First-principles data

At the PBEsol level, CoPt5 in Cmmm shows a cell volume per atom of 14.4 Å³/atom.

According to PET-OMat-S (machine-learned potential), orthorhombic AgAuLa2Mg4 in No. 38 (67% unlike-species pairs, Amm2 ordering) has a cell volume per atom of 25.1 Å³/atom.

At the MS0 level, tetragonal FeGe2 (iron digermanide) in No. 123 (↑↓↑↓ spin stacking of (001) planes) shows a cell volume per atom of 14.6 Å³/atom.

According to r²SCAN, rhombohedral ordered SnS0.4Te0.6 in No. 166 has a cell volume per atom of 29.0 Å³/atom.

At the PET-MAD-S 1.6 (machine-learned potential) level, orthorhombic AlGa4InN6 in No. 25 shows a cell volume per atom of 11.8 Å³/atom.

At the MACE-MPA-0 (machine-learned potential) level, orthorhombic CuGaSe4Zn2 in No. 38 shows a cell volume per atom of 23.3 Å³/atom.

At the rev-vdW-DF2 level, BaTaP2 in R-3m shows a cell volume per atom of 22.6 Å³/atom.

At the PBEsol level, cubic InNi2Sn3 in No. 224 shows a cell volume per atom of 19.5 Å³/atom.

According to PBEsol, monoclinic Ge6Se5Te in No. 12 (under 2 GPa pressure) has a cell volume per atom of 21.5 Å³/atom.

At the r²SCAN level, GeS2 in I-42d (-1.5% uniaxial strain along [001]) shows a cell volume per atom of 24.3 Å³/atom. As measured, unstrained GeS2 (I-42d) has a volume of 22.88 Å³/atom (diffraction).

At the PET-OMAD-S+D3(BJ) (machine-learned potential) level, Hg2PbSiP4 in I-4 shows a cell volume per atom of 22.8 Å³/atom.

At the rev-vdW-DF2 level, tetragonal Bi3O2Se3 in No. 139 shows a cell volume per atom of 23.0 Å³/atom.